Computed values

SrMgSnSe4 (Fdd2), on the r2SCAN+rVV10 structure / mTASK / calculated minimum direct energy gap 3.16 eV
cubic indium phosphide (F-43m) / r2SCAN+D3 (remark: without LO-TO splitting) / highest-frequency Γ mode without LO–TO splitting 301 cm-1 [observed: highest zone-centre phonon 306.9 cm⁻¹ (zinc blende (B3), confocal micro-Raman)]
orthorhombic yttrium orthoaluminate / r2SCAN+D4 / formation enthalpy -3.7 eV per atom [observed: formation enthalpy -1813.4 kJ/mol (perovskite, 298 K)]
tistarite (titanium(III) oxide) / BLYP / magnetic moment 0.0 μB per atom
thallium bismuth sulfide (TlBiS2) (R-3m) / B3LYP / formation enthalpy -0.4 eV per atom
Ba2YGaTe5 (Cmc21), on the r2SCAN+rVV10 structure / evGW0 / calculated minimum direct energy gap 1.60 eV [observed: band gap 1.08 eV (powder, diffuse reflectance)]
rocksalt calcium oxide (Fm-3m) / revPBE / unit cell dimension a 4.874 Å [observed: a = 4.811 Å (cubic)]
C15 ytterbium dialuminide / rev-vdW-DF2 / unit cell dimension a 7.830 Å [observed: a = 7.877 Å (Cu2Mg type)]
KB3O5 (P21/c) / DFT-HSE06 / unit cell dimension a 9.381 Å / c lattice constant 21.216 Å / angle β between lattice vectors a and c 94.03 degrees
Li2EuGeS4 (I-42m) / HSEsol (remark: in its own antiferromagnetic order) / magnetic moment 0.0 μB per atom
Na2ZnSn2S6 (Fdd2), on the r2SCAN+rVV10 structure / PBE0 / calculated minimum direct energy gap 3.52 eV [observed: band gap 2.71 eV (orthorhombic)]
AlB2-type MnB2 (P6/mmm) / DFT-r2SCAN / P-wave velocity 8.81 km s⁻¹ / v_T 5.55 km s⁻¹ / Debye temp. 901 K [observed: Debye temperature 630 K (calorimetric, low temperature, acoustic modes only convention, low-temperature heat capacity)]
wulfenite (PbMoO4) (I41/a) / DFT-PBE (remark: of the electrons alone, at long wavelengths) / refractive index (RI) 2.25 / linear birefringence 0.0917 [observed: refractive index 2.36 (at 632.8 nm), size of the birefringence 0.12 (wulfenite, single crystal, at 589 nm)]
Cs2AgF4 (Cmce) / revPBE+D3 / Ag spin magnetic moment m_s 0.51 Bohr magnetons
copper iron selenide (CuFeSe2) (P-42m) / revPBE / formation enthalpy -0.3 eV per atom
zinc germanate (Zn2GeO4) (R-3), on the r2SCAN structure / mTASK / calculated electronic band gap 4.0 eV [observed: band gap 4.6 eV (willemite)]